[r2SCAN+rVV10] TlBaCaY(C2O4)4·8H2O in I-4: calculated density = 2.76 g/cm³, formation energy ΔEcp relative to the most competing phases = 38 meV per atom
[r2SCAN] alpha-LiNOSi: calculated density = 2.76 g/cm³, formation energy ΔEcp relative to the most competing phases = -15 meV per atom, cohesive energy of the solid = 5.51 eV atom⁻¹
[r2SCANh] triclinic La8MoO32PdTa6 in P1, no. 1: enthalpy of formation = -3.25 eV atom⁻¹
[PBE0] monoclinic CuHf7O32Sr16 in P2/m, no. 10: calculated energy gap = 1.67 eV
[r2SCAN] trigonal As2CaMgZn in P3m1, no. 156, (10-11) face: surface energy σ = 0.54 J/m^2
[r2SCAN] tetragonal BaOs6Sb2Sc6SrTa2 in P4mm, no. 99: enthalpy of formation = -0.72 eV atom⁻¹
[r2SCAN] orthorhombic NbO7Pr2Sc in Imma, no. 74: calculated density = 5.91 g/cm³, formation energy ΔEcp relative to the most competing phases = 31 meV per atom
[a hybrid's calculation of manganese's light (HSE06 ΔSCF on r2SCAN+U's structure, scaled to measurement)] CsMgPO4 in Pnma: Eem(Mn²⁺) = 2.04 eV
[r2SCAN] orthorhombic HfN3Ta in Pnma, no. 62: calculated density = 12.74 g/cm³, formation energy ΔEcp relative to the most competing phases = 87 meV per atom, cohesive energy of the solid = 7.20 eV atom⁻¹, total density of states (TDOS) at EF = 0.07 per eV per atom
[r2SCAN+U] Sr2NiMoO6 in I4/m: crystal elongation from the Wulff construction = 1.05, particle flatness (Wulff model) = 1, area-weighted mean surface energy from the Wulff construction = 1.17 J/m^2, formation energy at a particle size of 5 nm = -2.382 eV atom⁻¹
[r2SCAN+rVV10] tetragonal AsCa2 in I4/mmm, no. 139: calculated density = 3.19 g/cm³, formation energy ΔEcp relative to the most competing phases = 47 meV per atom, cohesive energy of the solid = 3.63 eV atom⁻¹
[band alignment (HSE06, as a correction to r2SCAN)] rhombohedral Ca2O6ScTa in R3, no. 146, (10-10) face, against: GaAs (remark: a learned potential puts a cut that couldn't be used 0.14 J/m² lower): ΔEc relative to GaAs (HSE06) = 2.65 eV, HSE06 VBO for holes coming from GaAs = 1.73 eV, HSE06 limiting barrier height from GaAs at the most stable surface = 1.73 eV
[HSEsol] monoclinic Cl32Cs15CuI16Pd8 in Cm, no. 8: calculated energy gap = 1.81 eV
[r2SCAN] triclinic Mo8NiP3 in P1, no. 1: magnetic moment per atom = 0.00 μ_B/atom
[the study of adsorption in HSE06+D4 (starting from r2SCAN+rVV10's structures)] Ga2SbAs in I-42d, (110) surface: O adsorption energy (HSE06+D4) = 0.82 eV, S adsorption energy (HSE06+D4) = -0.45 eV, E_ads(O) − E_ads(S) (HSE06+D4) = 1.27 eV
[HSE06] tetragonal Bi2O7Ti2 in P4_12_12, no. 92: calculated minimum vertical gap between the valence and conduction bands = 3.83 eV, calculated band-gap energy (incl. SOC) = 3.41 eV [measured: Bi2O7Ti2 (Fd-3m): band gap = 2.9 eV (powder), band gap = 3.0 eV]
[r2SCAN+rVV10] Sc5N4 in R-3m: bulk modulus B = 157 GPa
[r2SCAN] Lu2Si3O3N4 in P-421m, (101) surface: ionization energy = 4.89 eV
[r2SCAN] monoclinic Cu2K2S4Th in C2/m, no. 12, (001) face: ionization energy = 1.95 eV
[r2SCAN] orthorhombic Al3Be2Li3S10Zn2 in Pna2_1, no. 33: enthalpy of formation = -1.31 eV atom⁻¹
[r2SCAN+rVV10] monoclinic C8CsTe in C2/m, no. 12: magnetic moment per atom = 0.00 μ_B/atom
[r2SCAN] tetragonal La2RuSc3Sn2 in P4/mmm, no. 123: enthalpy of formation = -0.77 eV atom⁻¹
[HSE06] orthorhombic B3BeGaO7 in Pnna, no. 52: calculated minimum vertical gap between the valence and conduction bands = 6.50 eV, calculated band-gap energy (incl. SOC) = 6.38 eV, calculated density = 4.09 g/cm³, formation energy ΔEcp relative to the most competing phases = 22 meV per atom
[r2SCAN] RaIrAl4 in Pmma, (001) surface: work function φ = 1.79 eV